Benchmark for KLiSO4 (P63)

Lattice constant a. Calculations give 5.204 Å with PBE and 5.109 Å with r2SCAN. In the lab it is 5.146 Å and 5.13 Å (II, 298 K).

Lattice constant c. Calculations give 8.801 Å with PBE and 8.709 Å with r2SCAN. In the lab it is 8.62 Å (H1_4).

C11. Calculations give 59.7 GPa with r2SCAN. In the lab it is 57.2 GPa (at room temperature, by ultrasonic measurement, on a single crystal).

Density. Calculations give 2.43 g/cm³ with r²SCAN0, 2.27 g/cm³ with PBE, 2.35 g/cm³ with HSE06 and 2.4 g/cm³ with r2SCAN. Measurements give 2.393 g/cm³ (293 K).

C13. Calculations give 24.4 GPa with r2SCAN. Experiment gives 22.4 GPa (at room temperature, by ultrasonic measurement, on a single crystal).

C44. Calculations give 22.8 GPa with r2SCAN. Measurements give 21.51 GPa (ultrasonic pulse echo overlap), 21.1 GPa (295 K, ultrasonic pulse echo) and 21.5 GPa (at room temperature, by ultrasonic measurement, on a single crystal).